| formula | symmetry | case | functional | remark | theoretical band gap [eV] | observed |
|---|---|---|---|---|---|---|
| ScGeBiTe₄ | - | 2D sheet, +0.5% equibiaxial in-plane strain | GW (G₀W₀@PBEsol) | doubtful: the step to a band edge, which was taken from another method's bands, may not hold here | 1.37 | - |
| CrHfF6 | I4/mmm | at 3 GPa | N12 | - | 0.30 | - |
| SiP | R-3m | - | sX-LDA | - | 0.67 | SiP (Cmc21): band gap = 1.71 eV |
| FePtBi6 | C2/m | on the lattice of FePtSb6 | r2SCAN | - | 0.00 | - |
| InAl₅NAs₅ | Pmm2 | - | HSE06 | - | 1.36 | - |
| Ca₅PdAu₄ | P4/mmm | - | PBEsol | - | 0.00 | - |
| InGaS₂ | P3m1 | - | HSE06+D3 | - | 2.07 | - |
| Mo₃Se₂S₂Te₂ | Cm | P = 3 GPa | rVV10 | - | 0.49 | - |